Hg1 Pb2 Se6 Sn3 (C2/m)
functional: vdW-DF-cx
computed band gap Eg: 0.28 eV

Ti2Nb2SeS (Imma), +2.25% shear strain between [010] and [001]
functional: HSE12s
computed band gap Eg: 0.00 eV

Ge1 Pb2 Te3 (P-3m1)
functional: LDA
computed band gap Eg: 0.45 eV

chalcopyrite CuBSe2 (I-42d), -1.5% uniaxial strain along [110]
functional: HSE
computed band gap Eg: 2.48 eV

Heusler MnCo2Si (Fm-3m), -1% biaxial strain in the (001) plane
functional: HSE
computed band gap Eg: 0.00 eV
experiment: unstrained MnCo2Si (full-Heusler, Fm-3m): band gap = 0 eV (metallic, no gap)

C2 La1 N1 Sc2 (P-3m1), on the lattice of LaSc2NO2
functional: HISS
computed band gap Eg: 0.00 eV

Au2 Ca1 Mg1 (P4/mmm), +2.4% shear strain between [100] and [001]
functional: HSE
computed band gap Eg: 0.00 eV

Sn2Si3C4Ge (R3m), at 3 GPa
functional: r²SCAN
computed band gap Eg: 0.00 eV

Au1 Mg1 Rb1 S2 (Cmme)
functional: evGW0@r2SCAN
computed band gap Eg: 3.54 eV

Al3 As1 P2 (Pmn21)
functional: HSE
computed band gap Eg: 1.99 eV

hexagonal molybdenum phosphide, -1% biaxial strain in the (11-20) plane
functional: HISS
computed band gap Eg: 0.00 eV
experiment: unstrained MoP (P-6m2): band gap = 0 eV (a metal, no gap)

Ba3ZnN2O (P4/mmm)
functional: HSE
computed band gap Eg: 1.33 eV

WFe3Si2 (P4/mmm), +1.5% uniaxial strain along [100]
functional: WC
computed band gap Eg: 0.00 eV

SrMgGa4 (P6/mmm)
functional: r²SCAN
computed band gap Eg: 0.00 eV

O4 Sn1 Zr1 (Cmmm), at 2 GPa
functional: QSGW
computed band gap Eg: 5.24 eV

Ga3Al2Bi4Sb (P1)
functional: HSE
computed band gap Eg: 0.00 eV

LiNbO3-type magnesium metasilicate
functional: HSE
computed band gap Eg: 7.50 eV
experiment: MgSiO3 (enstatite, Pbca): band gap = 8.8 eV (300 K, normal-incidence specular reflectance)

gallium arsenate (GaAsO4) (I-4)
functional: HSE
computed band gap Eg: 5.66 eV

LaCuOS (Cmme)
functional: HSE
computed band gap Eg: 2.44 eV
experiment: LaCuOS (1111): band gap = 3.1 eV (p-type)

H4 Lu2 S2 Sr1 (I4/mmm)
functional: HSE
computed band gap Eg: 1.22 eV

Ga2AlSb3 (I-4m2)
functional: r²SCAN
computed band gap Eg: 0.75 eV

Ba2 I1 O6 Tl1 (R-3)
functional: HSE
computed band gap Eg: 3.09 eV

As4 Ge3 (Fd-3m)
functional: HISS
computed band gap Eg: 0.00 eV

Na1 Te1 (C2/m)
functional: LC-ωPBE
computed band gap Eg: 5.89 eV